## CaSn₂ (space group R3̄m)
PET-MAD-S 1.6 (machine-learned potential) results
G_Hill: 28.64 GPa
VRH Young's modulus: 68.89 GPa
elastic constant C11: 72.67 GPa
elastic constant C12: 16.64 GPa
elastic constant C13: 23.55 GPa
elastic constant C33: 75.23 GPa

## ZrFeGa₅ (space group P4/mmm)
WC results
average volume per atom: 15.9 Å^3/atom

## Cd₃ZnS₂Te₂ (space group R3m)
HSE06 results
calculated minimum direct energy gap: 0.963 eV
hole effective mass (harmonic mean over directions): 0.315 m₀

## BaTa₃O₈ (space group C2/m)
r2SCAN results
average DOS within approximately ±0.4 eV of the Fermi level: 0.362 states/eV per atom

## Y4CoPtPd (space group P2/m)
PBEsol results
average volume per atom: 22.0 Å^3/atom

## LaAlP₂O₆ (space group R3̄m), at 5 GPa
QSGW results
remark: doubtful: the k-points may have missed a band edge, or a crossing of bands
calculated electronic band gap: 6.24 eV

## RbCaSbBr₆ (space group P3̄1c)
r2SCAN results
hole effective mass (harmonic mean over directions): 8.278 m₀
relative energy vs. P312 ordering: -0.256 meV per atom

## KSnAs (space group P63mc)
PBEsol results
average volume per atom: 31.0 Å^3/atom
experiment: volume = 31.21 Å³/atom (diffraction)

## LuVF₆ (space group Fm3̄m)
PBEsol results
net spin moment: 0.25 μB/atom

## Hf₃ZrSe₈ (space group R3̄m)
r2SCAN+D3(BJ) results
median photon energy of the optical transitions: 3.589 eV

## BaZn₂As₂ (space group P3̄m1), -2% biaxial strain in the (0001) plane
HSE06 results
calculated minimum direct energy gap: 0.953 eV
median photon energy of the optical transitions: 3.802 eV

## high-temperature BaSiO₃, +1.2% biaxial strain in the (001) plane
r2SCAN results
average volume per atom: 16.3 Å^3/atom

## Y₃Sc₂In₂N₇ (space group I4/mmm)
PET-OMat-S+D3(BJ) (machine-learned potential) results
minimum optical phonon frequency ω_min at the Γ point (imaginary modes negative): 66.97 cm-1

## NbRu₂Cu (space group P4/mmm), on the lattice of NbRu2Pt
SCAN+rVV10 results
average DOS within approximately ±0.2 eV of the Fermi level: 0.871 states/eV per atom
average Fermi velocity: 3.669 10⁵ m/s

## CoSn₄ (space group Ccce)
r2SCAN results
average volume per atom: 22.2 Å^3/atom

## Sn3Te4 (space group R-3m)
LDA results
remark: doubtful: it includes the strain energy of another functional's geometry
E_form: -0.23 eV atom⁻¹

## Ta₂Mo₅ (space group R3̄m), -2% biaxial strain in the (10-10) plane
r2SCAN results
average DOS within approximately ±0.2 eV of the Fermi level: 0.441 states/eV per atom
strain energy: 16.63 meV per atom
average in-plane normal stress (+ tensile, − compressive): -8.132 GPa

## CdZn₃S₃Se (space group R3m)
PBEsol results
average DOS within approximately ±0.2 eV of the Fermi level: 0.175 states/eV per atom

## NbSn₂S₂Se₄ (space group P3m1), +1.2% biaxial strain in the (0001) plane
r2SCAN+D3(BJ) results
average volume per atom: 24.1 Å^3/atom

## La₄SnSe₃ (space group I4/mmm), -0.75% uniaxial strain along [110]
PBEsol results
average DOS within approximately ±0.2 eV of the Fermi level: 0.442 states/eV per atom
strain energy: 0.341 meV per atom
uniaxial stress (tension positive): -0.493 GPa

## Mo₄AlGeC₂ (space group P6̄m2), -2.4% biaxial strain in the (10-10) plane
PET-OMat-S (machine-learned potential) results
strain energy: 15.83 meV per atom
average in-plane normal stress (+ tensile, − compressive): -7.993 GPa

## SrS₃ (space group P4̄2₁m)
MACE-MPA-0 (machine-learned potential) results
minimum optical phonon frequency ω_min at the Γ point (imaginary modes negative): 51.27 cm-1

## In₆AlGaPtO₈ (space group F4̄3m)
r2SCAN results
a-axis lattice constant: 9.990 Å
calculated density: 7.386 g/cm^3
nearest-neighbor distance averaged over all atoms: 2.033 Å

## MnFe (space group Pmma)
MEAM (force field) results
average volume per atom: 12.0 Å^3/atom

## Cr₆InSi (space group Pm3̄), -2% biaxial strain in the (001) plane
LDA results
calculated electronic band gap: 0.00 eV

## Cu2InBSe4 (space group Aem2)
PBEsol results
remark: doubtful: it relaxed to a cell whose proportions differ from the given one's by over 8%
average volume per atom: 20.2 Å^3/atom

## SrLaAgSTe2 (space group Cmcm)
r2SCAN results
average volume per atom: 29.9 Å^3/atom

## Ti₄Co (space group Ibam)
HLE17 results
average DOS within approximately ±0.2 eV of the Fermi level: 1.450 states/eV per atom

## OsN₃O₃Br (space group P6₃mc)
HISS results
calculated minimum direct energy gap: 2.461 eV

## HfSi₅CGe₅ (space group P3m1)
HSE06 results
remark: doubtful: it includes the strain energy of another functional's geometry
E_form: 0.34 eV atom⁻¹

## Fe₅CoPd₄ (space group Cmmm)
SevenNet-l3i5 (machine-learned potential) results
average volume per atom: 13.5 Å^3/atom

## CoAuCu₄Sn₆ (space group P3̄m1), at 5 GPa
r2SCAN results
average DOS within approximately ±0.4 eV of the Fermi level: 0.383 states/eV per atom